First-principles data

Within DFT (r2SCAN), a neutral copper interstitial defect in monoclinic Mg2Zn3S4Te [Cm, No. 8] (periodic cell with 30 atoms) (remark: doubtful: the moment doesn't fit the electron count, so bands are partly filled on this k-mesh) is found to have a net spin magnetic moment per cell of 0.875 μ_B and a max. atomic spin moment ms of 0.066 μ_B.
Within DFT (r2SCAN), Hf2RuSi2 [P4/mbm] is found to have an enthalpy of formation of -0.9 eV/atom.
Within hybrid DFT (HSE06), a neutral hydrogen interstitial defect in orthorhombic ordered Mg0.5Zn0.5O [Pmc2_1, No. 26] (periodic cell with 32 atoms) is found to have a calculated widest band gap in the vicinity of the Fermi level of 2.885 eV and a calculated E_LUMO − E_HOMO of 0.000 eV. When Mg0.5Zn0.5O (alloy, P63mc) is measured, the band gap is 4.5 eV (film).
A germanium dopant on a silicon site in cubic LiNi2Si [Fm-3m, No. 225] (substituted fraction x = 1/8) was studied in hybrid DFT (HSE06), where its substitution energy E_sub equals 0.5 eV.
A (10-11)-oriented surface of rhombohedral nickel [R-3m, No. 166] (10.5 Å thin film) was studied in DFT (r2SCAN), where its WF equals 4.8 eV. In experiments on Ni (fcc, Fm-3m), the work function is 5.15 eV.
A (100)-oriented surface of orthorhombic V5Au [Cmmm, No. 65] (8.7 Å thin film) was studied in r2SCAN+SOC, where its WF equals 4.9 eV.
A sulfur dopant on an oxygen site (2-fold site) in orthorhombic MgVO3 [Cmcm, No. 63] (substituted fraction x = 1/24) was studied in mBEEF, where its net spin magnetic moment per cell equals 8 μ_B and its max. atomic spin moment ms equals 1.163 μ_B.
Sb substituting for Nb in Nb3Au [Pm-3n] (8.33% Sb) was studied in DFT (r2SCAN), where its unit cell dimension a equals 5.241 angstrom, its average nearest-neighbor distance at the 14-coordinate dopant site equals 3.079 angstrom and its volume change per atom equals 1.450 %.
A neutral molybdenum vacancy defect (site 4 of 4) in orthorhombic ordered MoS0.5Se1.5 [Pmm2, No. 25] (48-atom cell, chemical potentials of the pure elements) was studied in hybrid DFT (HSE06) (remark: doubtful: it includes the strain energy of another functional's geometry), where its ΔEf equals 6.5 eV.
Within DFT-PBEsol, trigonal Na9Ta2VTe12 [P3m1, No. 156] is found to have a hole effective mass (harmonic mean over directions) of 0.344 m₀.
Within DFT (r2SCAN), Au substituting for Ga in rock-salt GaN [Fm-3m] (1 in 16) is found to have an average nearest-neighbor distance at the 6-coordinate dopant site of 2.221 angstrom and a volume change per atom of 3.190 %.
monoclinic tantalum trisulfide [P2_1/m, No. 11] was studied in PET-OMat-S (machine-learned potential) (remark: doubtful: it includes the strain energy of another functional's geometry), where its enthalpy of formation equals -0.8 eV/atom.
The (110) surface of ScAg8Zn2 [C2/m] (11.9 Å film) was studied in HSEsol, where its WF equals 4.1 eV.
Within optB86b-vdW, Cu3Au-type TaIr3 is found to have a density of states within about 0.4 eV of the Fermi energy of 0.414 states/eV per atom.
Within SCAN+rVV10, tetragonal NaCdSb [P4/nmm, No. 129] is found to have a calculated widest band gap in the vicinity of the Fermi level of 0.231 eV and a calculated E_LUMO − E_HOMO of 0.231 eV.
fluorite-type CoSi2 [Fm-3m] was studied in SOGGA11, where its calculated energy band gap equals 0.0 eV.
Within DFT-PBEsol, a (11-20)-oriented surface of hexagonal Zr3O [P6_322, No. 182] (11.2 Å thin film) is found to have a specific surface energy of 2.3 J m-2.
A freestanding sheet of orthorhombic TlCrO2Cl2 [Pmm2, No. 25] (number of layers: 2) was studied in rVV10, where its cleaving energy equals 0.3 J m-2.
triclinic Cd6TeSe5 [P1, No. 1] was studied in DFT-PBEsol, where its density ρ equals 6.430 g cm⁻³, its mean NN distance equals 2.666 angstrom, its unit cell dimension a equals 4.280 angstrom, its b equals 7.345 angstrom, its cell length c equals 10.70 angstrom and its mean interatomic distance between tellurium and its 4 nearest neighbouring atoms equals 2.806 angstrom.
Ru substituting for Si in Ni3Si [Pm-3m] (1 in 8) was studied in hybrid DFT (HSE06), where its density of states within about 0.4 eV of the Fermi energy equals 0.228 states/eV per atom, its near-EF spin polarization equals 33.80 %, its net spin magnetic moment per cell equals 12.01 μ_B and its max. atomic spin moment ms equals 2.156 μ_B.
A manganese dopant on a niobium site in cubic Nb3Al2C [P4_132, No. 213] (substituted fraction x = 1/12) was studied in PBEsol+SOC (remark: doubtful: the moment doesn't fit the electron count, so bands are partly filled on this k-mesh), where its net spin magnetic moment per cell equals 2.223 μ_B, its max. atomic spin moment ms equals 2.393 μ_B and its largest magnitude of the atomic orbital moment μL equals 0.025 μ_B.
Within DFT-PBEsol, perovskite potassium vanadium trifluoride [Pm-3m, No. 221] (remark: not the ground state) is found to have a calculated widest band gap in the vicinity of the Fermi level of 0.580 eV and a calculated E_LUMO − E_HOMO of 0.580 eV.
Within DFT (r2SCAN), a (10-10)-oriented surface of hexagonal BaNi2Ge [P6_3/mmc, No. 194] (10.7 Å thin film) is found to have a mean NN distance of 2.516 angstrom, a z_max − z_min of the slab's atomic positions of 9.703 angstrom and a min. internuclear distance of 2.332 angstrom.
Within DFT (LDA), a gallium dopant on a magnesium site in tetragonal magnesium germanium arsenide [I-42d, No. 122] (substituted fraction x = 1/8) (remark: doubtful: it includes the strain energy of another functional's geometry) is found to have a substitution energy E_sub of 1.0 eV.